We ran LDA on ZnAc2O4 [I4/mmm] and found that its mean atomic volume is 14.3 Å³ per atom.
When Pb1 Sn1 Te2 [R3m, #160] is calculated with PBEsol, the mean atomic volume is 33.0 Å³ per atom.
We ran r²SCAN+D3(BJ) on B2 Ga1 In1 N5 Sc1 [Cm, #8] and found that its mean atomic volume is 9.9 Å³ per atom.
When Br5 Cl1 Cs2 Li4 [I4̄2m, #121] is calculated with r²SCAN, the mean atomic volume is 29.2 Å³ per atom.
When ordered InTe₀.₅S₀.₅ [P1, #1] is calculated with HSE06+D3(BJ), the mean atomic volume is 26.7 Å³ per atom.
When Ga2PSb [R3m] (-1.2% biaxial strain in the (0001) plane) is calculated with HSE06, the mean atomic volume is 24.0 Å³ per atom.
We ran PBEsol on Al1 In1 Li2 S2 Se2 [C2, #5] and found that its mean atomic volume is 22.5 Å³ per atom.
We ran HSE06 on Zn4OTe3 [P-43m] (-1.5% biaxial strain in the (001) plane) and found that its mean atomic volume is 23.4 Å³ per atom.
When C3 Mg2 [C2/m, #12] is calculated with HSEsol, the mean atomic volume is 10.7 Å³ per atom.
We ran PET-MAD-S 1.6 (machine-learned potential) on S8 Sn2 Ti1 W1 [C2/m, #12] and found that its mean atomic volume is 22.4 Å³ per atom.
We ran HSE06 on Au1 B3 [P6̄m2, #187] and found that its mean atomic volume is 9.3 Å³ per atom.
We ran PBEsol on Mo3 Pt1 Rh2 [P6̄m2, #187] and found that its mean atomic volume is 14.5 Å³ per atom.
We ran HSE06 on C3 Mo2 Zr2 [R3̄m, #166] and found that its mean atomic volume is 12.5 Å³ per atom.
When ordered Ga₀.₂₅Al₀.₇₅N [P4̄3m, #215] is calculated with PET-OMat-S (machine-learned potential), the mean atomic volume is 10.9 Å³ per atom.
We ran SOGGA11 on C4 N2 Ti1 V5 [C2, #5] and found that its mean atomic volume is 9.3 Å³ per atom.
We ran r²SCAN+SOC on In6PSb5 [C222] (at 2 GPa) and found that its mean atomic volume is 32.1 Å³ per atom.
When TiVMoRu [F-43m] is calculated with SCAN, the mean atomic volume is 14.3 Å³ per atom.
When Hf1 N4 Ta1 Ti2 [Pmm2, #25] is calculated with optB86b-vdW, the mean atomic volume is 10.3 Å³ per atom.
We ran LDA on orthorhombic BaF₂ [Pnma, #62] and found that its mean atomic volume is 16.7 Å³ per atom. As measured, BaF2 (Fm-3m) has a volume of 19.86 Å³/atom (diffraction).
We ran rigid-ion Morse (force field) on ordered Sn₀.₇₅Ge₀.₂₅O₂ [R3̄, #148] and found that its mean atomic volume is 10.5 Å³ per atom.
We ran HSE06 on CaMgTe2 [Cmcm] and found that its mean atomic volume is 32.1 Å³ per atom.
When Cu1 Hf2 N1 Zr1 [P4/mmm, #123] is calculated with PET-OMat-S (machine-learned potential), the mean atomic volume is 16.8 Å³ per atom.
When Ag1 Ba2 F1 O2 [R3̄m, #166] is calculated with r²SCAN, the mean atomic volume is 22.6 Å³ per atom.
When Al5PSb4 [R3m] (at 3 GPa) is calculated with PET-OMAD-S+D3(BJ) (machine-learned potential), the mean atomic volume is 25.2 Å³ per atom.
We ran r²SCAN on Ba1 N2 O4 Sr1 Ta2 [I4mm, #107] and found that its mean atomic volume is 13.9 Å³ per atom.
We ran CHGNet 0.3.0 (machine-learned potential) on Ag1 O8 Sc1 W2 [I4̄m2, #119] (at 7.5 GPa) and found that its mean atomic volume is 13.4 Å³ per atom.
When lime (CaO) is calculated with PET-OMat-S (machine-learned potential), the mean atomic volume is 14.2 Å³ per atom. As measured, it has a volume of 13.94 Å³/atom (298 K, diffraction).
We ran PBEsol on Ag2 Te4 Ti1 Zn1 [I4̄, #82] and found that its mean atomic volume is 29.7 Å³ per atom.
We ran rVV10 on ZrSnTi2Te8 [C2/m] and found that its mean atomic volume is 30.8 Å³ per atom.
When Zr2AlC MAX phase [P63/mmc] is calculated with r²SCAN, the mean atomic volume is 17.4 Å³ per atom.
We ran r²SCAN on Li1 Si1 Zr1 [P6̄m2, #187] and found that its mean atomic volume is 16.1 Å³ per atom.
When HfZrPb4 [P-1] is calculated with PBEsol, the mean atomic volume is 24.5 Å³ per atom.